DFT results

ZnSnO2 [P4mm]; PBE+D3(BJ); density 5.373 g/cm^3; average nearest-neighbor distance ⟨dNN⟩ 2.069 Å; unit-cell parameter a 3.872 Å; lattice parameter c 4.453 Å; avg. NN distance at the Zn site (4 neighbors) 2.017 Å
1T-tin diselenide; PBE+D3(BJ); density 6.012 g/cm^3; average nearest-neighbor distance ⟨dNN⟩ 2.727 Å; unit-cell parameter a 3.835 Å; lattice parameter c 6.000 Å; avg. NN distance at the Sn site (6 neighbors) 2.727 Å; vs expt.: density = 6.01 g/cm³ (trigonal), a = 3.811, c = 6.137 Å (powder X-ray diffraction)
Ga5InN6 [P-3m1]; LDA; density 7.843 g/cm^3; average nearest-neighbor distance ⟨dNN⟩ 2.116 Å; unit-cell parameter a 3.008 Å; lattice parameter c 14.79 Å; avg. NN distance at the Ga site (6 neighbors) 2.108 Å
PbHfH6 [C2/m]; LDA; density 9.892 g/cm^3; average nearest-neighbor distance ⟨dNN⟩ 2.029 Å; unit-cell parameter a 6.907 Å; unit-cell parameter b 3.191 Å; lattice parameter c 6.745 Å; angle β between the conventional lattice vectors a and c 117.8 °